When MnCoP2 in Pmn21 is calculated with r2SCAN, the maximum local moment m_max is 1.67 μ_B, the saturation magnetization is 0.00 T, the modulus of the electron spin polarization P(EF) is 0.00 % and the FM stabilisation energy against the most favourable competing order is -24 meV per magnetic atom.

We ran r²SCAN+rVV10 on CoZn3Te5 in Pm (remark: the magnetic order is undecided) and found that its maximum local moment m_max is 0.60 μ_B, its saturation magnetization is 0.01 T, its modulus of the electron spin polarization P(EF) is 8 % and its FM stabilisation energy against the most favourable competing order is 1 meV per magnetic atom.

When Ni5SnF12 in I41md is calculated with r²SCAN+U, the maximum local moment m_max is 1.76 μ_B, the saturation magnetization is 0.00 T and the FM stabilisation energy against the most favourable competing order is -20 meV per magnetic atom.

When TcMoBr7 in P-1 is calculated with r²SCAN+rVV10, the maximum local moment m_max is 2.12 μ_B and the saturation magnetization is 0.00 T.

When RhMn2Ti in P4/nmm is calculated with r2SCAN, the maximum local moment m_max is 3.79 μ_B, the saturation magnetization is 0.00 T, the modulus of the electron spin polarization P(EF) is 0.00 % and the FM stabilisation energy against the most favourable competing order is -33 meV per magnetic atom.

We ran r2SCAN on CuCo4C4 in P-3m1 (remark: the magnetic order is undecided) and found that its maximum local moment m_max is 1.97 μ_B, its saturation magnetization is 0.94 T, its modulus of the electron spin polarization P(EF) is 54 % and its FM stabilisation energy against the most favourable competing order is 0.0 meV per magnetic atom.

When CoLi5O4 in Aea2 is calculated with r²SCAN+U, the maximum local moment m_max is 2.83 μ_B, the saturation magnetization is 0.00 T and the FM stabilisation energy against the most favourable competing order is -2 meV per magnetic atom.

When AlMn2ThGe in I4mm is calculated with r2SCAN, the maximum local moment m_max is 3.64 μ_B, the saturation magnetization is 0.00 T, the modulus of the electron spin polarization P(EF) is 0.00 % and the FM stabilisation energy against the most favourable competing order is -48 meV per magnetic atom.

We ran r²SCAN+U on FeO2 in I-42d and found that its maximum local moment m_max is 2.98 μ_B, its saturation magnetization is 0.00 T and its FM stabilisation energy against the most favourable competing order is -148 meV per magnetic atom.

When MgCu6O8 in Fm-3m is calculated with r2SCAN (remark: the magnetic order is undecided), the maximum local moment m_max is 0.46 μ_B, the saturation magnetization is 0.13 T, the modulus of the electron spin polarization P(EF) is 64 % and the FM stabilisation energy against the most favourable competing order is -12 meV per magnetic atom.

When MoW2N5 in P3 is calculated with r2SCAN, the maximum local moment m_max is 1.15 μ_B, the saturation magnetization is 0.00 T and the modulus of the electron spin polarization P(EF) is 0.00 %.

We ran r2SCAN on VMgO2 in P21/c and found that its maximum local moment m_max is 1.81 μ_B, its saturation magnetization is 0.00 T and its FM stabilisation energy against the most favourable competing order is -357 meV per magnetic atom.

When In2Mn2O7 in Fd-3m is calculated with r2SCAN, the maximum local moment m_max is 2.55 μ_B, the saturation magnetization is 0.61 T and the FM stabilisation energy against the most favourable competing order is 8.9 meV per magnetic atom.

We ran r²SCAN+U on VCu3O5 in P-1 (remark: the magnetic order is undecided) and found that its maximum local moment m_max is 0.57 μ_B, its saturation magnetization is 0.00 T, its modulus of the electron spin polarization P(EF) is 0.00 % and its FM stabilisation energy against the most favourable competing order is -2 meV per magnetic atom.

We ran r2SCAN on WRu4Sr8TeO24 in C2/m and found that its maximum local moment m_max is 1.31 μ_B, its saturation magnetization is 0.00 T and its FM stabilisation energy against the most favourable competing order is -54 meV per magnetic atom.

When VFe2Ir in F-43m is calculated with r2SCAN, the maximum local moment m_max is 3.12 μ_B, the saturation magnetization is 1.20 T, the modulus of the electron spin polarization P(EF) is 16 % and the FM stabilisation energy against the most favourable competing order is 120 meV per magnetic atom.

We ran r2SCAN on Cr5Mg2C3 in P21/m (remark: the magnetic order is undecided) and found that its maximum local moment m_max is 2.62 μ_B, its saturation magnetization is 0.00 T and its modulus of the electron spin polarization P(EF) is 0.00 %.

When SnMoBa2As4 in P-1 is calculated with r2SCAN, the maximum local moment m_max is 0.88 μ_B, the saturation magnetization is 0.00 T, the modulus of the electron spin polarization P(EF) is 0.00 % and the FM stabilisation energy against the most favourable competing order is -11 meV per magnetic atom.

We ran r²SCAN+U on FeLiP2O7 in C2 and found that its maximum local moment m_max is 3.75 μ_B, its saturation magnetization is 0.00 T and its FM stabilisation energy against the most favourable competing order is -124 meV per magnetic atom. In experiments on FeLiP2O7 (P21), the ordered moment is 4.6 μB (for Fe, at 1.5 K).

We ran r²SCAN+rVV10 on CoLa2Sb3 in Pnma and found that its maximum local moment m_max is 1.72 μ_B, its saturation magnetization is 0.00 T, its modulus of the electron spin polarization P(EF) is 0.00 % and its FM stabilisation energy against the most favourable competing order is -29 meV per magnetic atom.

When Rh6FeCu5O13 in P21 is calculated with r²SCAN+U, the maximum local moment m_max is 3.79 μ_B, the saturation magnetization is 0.00 T and the FM stabilisation energy against the most favourable competing order is -163 meV per magnetic atom.

We ran r²SCAN+U on WCu3O5 in Cm (remark: the magnetic order is undecided) and found that its maximum local moment m_max is 0.57 μ_B, its saturation magnetization is 0.05 T, its modulus of the electron spin polarization P(EF) is 38 % and its FM stabilisation energy against the most favourable competing order is -20 meV per magnetic atom.

We ran r²SCAN+U on RuCoLiO4 in P4122 and found that its maximum local moment m_max is 2.37 μ_B and its saturation magnetization is 0.00 T.

We ran r²SCAN+U on Al2MnCaO6 in P21/c (remark: the magnetic order is undecided) and found that its maximum local moment m_max is 2.62 μ_B.